Formula & Space group & Case & Functional & Remark & Result & experiment \\
\hline
Ge3 Si2 Sn1 & Imm2, orthorhombic & (010) surface, 18.2 Å film, hydrogen-capped & LAK & - & electron affinity 3.29 eV & - \\
Sc1 Se2 Tl1 & R$\bar{3}$m, rhombohedral & (11$\bar{2}$0) surface, 5.9 Å film & PET-MAD-S 1.6 (machine-learned potential) & - & surface energy 0.67 J/m² & - \\
Al1 N3 Sc2 & I4/mmm, tetragonal & (001) surface, 13.0 Å film & PBEsol & doubtful: the gap is so narrow that the bands may be crossed or inverted & theoretical smallest direct gap 0.017 eV & - \\
delafossite AgAlO$_2$ & R$\bar{3}$m, rhombohedral & - & PBEsol & - & lattice constant a 2.882 Å; lattice constant c 18.27 Å; density 6.324 g/cm³; mean distance to the nearest neighbour 1.962 Å; mean distance from Al to its 6 nearest neighbours 1.920 Å & a = 2.887, c = 18.316 Å (3-layer polytype, powder XRD) \\
Ga2Te3 & Cc & (010) surface, 14.2 Å film & HSE06@PBE & - & electron affinity 4.19 eV & - \\
t-HfO$_2$ & - & neutral interstitial Hf, 24-atom cell & mBJ & - & theoretical widest gap near the Fermi level 3.256 eV; theoretical gap between filled and empty levels 1.408 eV & undoped HfO2 (phase not stated): band gap = 5.5 eV (approximate) \\
RbWN2F & P4/mmm & - & LAK & - & density of states within about 0.4 eV of the Fermi level 0.320 states/eV per atom & - \\
Se2 Te2 W1 Zr1 & P3m1, trigonal & Sb-for-Zr substitution, 1 in 4 & PBE & - & density of states within about 0.4 eV of the Fermi level 0.374 states/eV per atom & - \\
Pt3NiSi4 & Cm & - & revTPSS & - & density of states within about 0.4 eV of the Fermi level 0.248 states/eV per atom & - \\
rock-salt YN & - & (110) surface, 6.9 Å film & PBEsol & - & ionization potential 2.86 eV & - \\
Co1 Si2 Ti1 Zr1 & I$\bar{4}$m2, tetragonal & Hf-for-Zr substitution, 1 in 5 & PBE & doubtful: it includes the strain energy of another functional's geometry & substitution energy 0.16 eV & - \\
TaTi3Si3Ge & Pmm2 & V substituting for Ti (site 1 of 3), 1 in 12 & r²SCAN & - & lattice constant a 3.568 Å; lattice constant b 4.494 Å; lattice constant c 7.510 Å; mean distance from the doped site to its 12 nearest neighbours 2.774 Å; change in volume per atom -0.635 % & - \\
Hf1 Se4 Zr1 & I$\bar{4}$m2, tetragonal & (100) surface, 5.3 Å film & PET-OMAD-S (machine-learned potential) & - & surface energy 0.31 J/m² & - \\
Ge1 In2 O6 Sn1 & R3, rhombohedral & - & PBEsol & - & formation energy -1.53 eV per atom & - \\
C1 Ge4 Si4 Sn1 & Imm2, orthorhombic & - & PBE & - & theoretical band gap 0.00 eV & - \\
wurtzite HgS & P63mc & Ga substituting for Hg, 1 in 18 & PET-OMat-S (machine-learned potential) & - & substitution energy -1.29 eV & - \\
cubic perovskite BaSnO$_3$ & - & - & rigid-ion Morse (force field) & - & shear modulus (Hill average) 92.21 GPa; Young's modulus (Hill average) 230.6 GPa; elastic constant C11 267.2 GPa; elastic constant C12 97.48 GPa; elastic constant C44 97.48 GPa; Poisson's ratio (Hill average) 0.251 & shear modulus = 99.9 GPa (cubic, ceramic), Young's modulus = 244 GPa (cubic, ceramic, 298 K, about 95% dense), Poisson's ratio = 0.22 (cubic, ceramic) \\
S3 Se1 Sn2 & Ima2, orthorhombic & neutral H at an interstitial site, 24-atom cell, from the pure elements & SCAN & doubtful: it includes the strain energy of another functional's geometry & formation energy 0.52 eV & - \\
pyrite-type NiAs$_2$ & Pa$\bar{3}$, cubic & neutral missing Ni atom, 24-atom cell & PBE & - & mean outward shift of the defect site's first shell of neighbours -0.033 Å; largest shift of a host atom 0.076 Å & - \\
Ga1 Pd2 & Pnma, orthorhombic & (010) surface, 4.1 Å film & PBE & - & density of states within about 0.2 eV of the Fermi level 0.473 states/eV per atom & - \\
Ta2NbC3 & I4/mmm & B substituting for C (next to 4 Nb and 2 Ta), 1 in 15 & PET-OMAD-S (machine-learned potential) & - & substitution energy 0.08 eV & - \\
S6 Sn2 Zr1 & - & neutral missing Sn atom in a sheet, 27-atom cell & PBE0@PBE & doubtful & electron affinity 4.54 eV & - \\
Mo2 Ta1 W2 & Fmm2, orthorhombic & (010) surface, 9.1 Å film & PBE & - & work function 4.68 eV & - \\
4H-NbSe2 & P-6m2 & neutral Se vacancy (site 1 of 4), 36-atom cell, Se-rich & r2SCAN+D3(BJ) & - & formation energy 2.46 eV & - \\
Hg1 O4 S1 & Pmn2$_1$, orthorhombic & (100) surface, 13.1 Å film & PBE & - & theoretical smallest direct gap 2.027 eV & - \\
AuCuSn2 & P-6m2 & (11-20) surface, 6.3 Å film & r²SCAN & doubtful: it includes the strain energy of another functional's geometry & surface energy 0.82 J/m² & - \\
CoRhAl & P3m1 & - & AM05 & - & theoretical band gap 0.00 eV & - \\
W3MoN4 & Cm & neutral W vacancy (site 3 of 3), 24-atom cell, from the pure elements & PBE & - & formation energy -2.30 eV & - \\
Bi1 Br2 P2 V1 & Pm, monoclinic & sheet, 2 layers & PBE+D3(BJ) & - & largest spin moment on one atom 0.410 μB & - \\
C1 Ge3 Si4 & P$\bar{4}$3m, cubic & - & PET-OMAD-S (machine-learned potential) & - & highest zone-centre vibration of the computed cell 572.9 cm⁻¹; energy of mixing from SiC and SiGe in the F-43m structure 223.2 meV/atom & - \\
cubic Ag2O & Pn-3m & (111) surface, 11.1 Å film & LAK & - & ionization potential 5.25 eV & - \\
N1 Ti1 Zr1 & Cmmm, orthorhombic & (010) surface, 15.4 Å film & PBE & - & density of states within about 0.2 eV of the Fermi level 0.833 states/eV per atom & - \\